Calculated properties

Mg2AgGaTe3Se (No. 9) by r2SCAN -> E_f -0.74 eV atom⁻¹
Ir3NiSi2 (No. 69) by MACE-MPA-0 (machine-learned potential) -> Voigt–Reuss–Hill shear modulus 80.82 GPa, aggregate Young's modulus Y (VRH) 214.6 GPa, highest Γ-point phonon frequency of the simulation cell 369.2 cm-1, energy relative to the P-4m2 ordering 15.47 meV atom⁻¹, VRH Poisson's ratio 0.328, polycrystalline P-wave velocity 4.883 km s⁻¹
HgCdTe2 (No. 186), fixed HgZnTe2 cell by PBE0 -> computed minimum vertical band gap 1.537 eV
SrAgBi (P-6m2) by PBEsol -> density of states within about 0.2 eV of the Fermi energy 0.267 states/eV per atom, average vF 3.943 10⁵ m/s, Voigt–Reuss–Hill shear modulus 20.60 GPa, aggregate Young's modulus Y (VRH) 53.09 GPa, elastic stiffness constant C11 98.15 GPa, elastic stiffness constant C12 49.49 GPa
Ga3AlPSb3 (No. 160) by OFR2 -> density of states within about 0.2 eV of the Fermi energy 0.038 states/eV per atom
RhPt5 (No. 65) by r2SCAN -> theoretical density 19.85 g cm⁻³, mean nearest-neighbour distance 2.757 Å, lattice parameter along the a axis 3.914 Å, lattice constant b 11.77 Å, lattice constant c 3.916 Å, average of the 12 shortest interatomic distances from the Pt site 2.772 Å
InGaAl2P2SbAs (No. 8), (010) biaxial strain, ε = -2% by r2SCAN -> longest Ga bond length in the first coordination shell 2.554 Å, strain perpendicular to the (010) plane 1.372 %
GaB2P3 (Imm2) by HSE06 -> lattice parameter along the a axis 3.376 Å, lattice constant b 10.22 Å, lattice constant c 4.889 Å, theoretical density 3.629 g cm⁻³, mean nearest-neighbour distance 2.029 Å
B5AlN4P2 (No. 146), (0001) biaxial strain, ε = +0.5% by TASK -> computed energy gap 3.09 eV
CrWN2 (No. 160), ferromagnetic alignment by PBEsol -> computed energy gap 0.00 eV
Na4HgP2 (No. 166), -0.75% axial strain in the [0001] direction by PBEsol -> volume per atom 25.7 Å3/atom [expt.: unstrained Na4HgP2 (R-3m): volume 26.32 Å³/atom (diffraction)]
C19H14F6N2 (No. 2), P = 0.5 GPa by MGGAC -> computed energy gap 2.11 eV
In3Al2P2N2As (Pm), +3% uniaxial strain along [001] by r2SCAN -> computed energy gap 0.00 eV
BaMnS2O8 (R-3) by r2SCAN -> computed energy gap 4.13 eV
Cr3Mo3Ge2 (No. 155) by HSE06 -> computed energy gap 0.00 eV
C18H16Cl2N4Pd (P-1), at 2 GPa by rVV10 (remark: doubtful) -> directional harmonic mean hole mass ⟨1/mh*⟩⁻¹ 3.788 mₑ
ScMnAsO (P4/nmm), spins parallel by HSE06 -> computed energy gap 0.00 eV
Mo2S2SeTe, two-dimensional (2D) nanosheet by GW (G₀W₀@r2SCAN) -> computed minimum vertical band gap 2.131 eV
Pd2NiIn (No. 123) by WC -> E_f -0.26 eV atom⁻¹
LaZnPb (P63mc) by LDA -> density of states within about 0.2 eV of the Fermi energy 0.715 states/eV per atom
Mn4NiIr3 (No. 139) by PBEsol -> lowest q = 0 optical phonon frequency ν_opt (minus sign if imaginary) 121.2 cm-1
lead oxalate (No. 15), (010) biaxial strain, ε = -0.8% by r2SCAN+rVV10 -> computed energy gap 3.09 eV
C7H9NO2S (P1), at 2 GPa by rVV10 (remark: doubtful: the cell isn't fully relaxed) -> lowest q = 0 optical phonon frequency ν_opt (minus sign if imaginary) 47.45 cm-1
W3Ta2MoAl2 (No. 6) by AM05 (remark: doubtful: it includes the strain energy of another functional's geometry) -> E_f -0.15 eV atom⁻¹